Computed values

orthorhombic HfGeO4 (F222) / DFT-PBE / volume 12.6 Å³ per atom [expt.: HfGeO4 (I41/a): volume = 10.34 Å³/atom (diffraction)]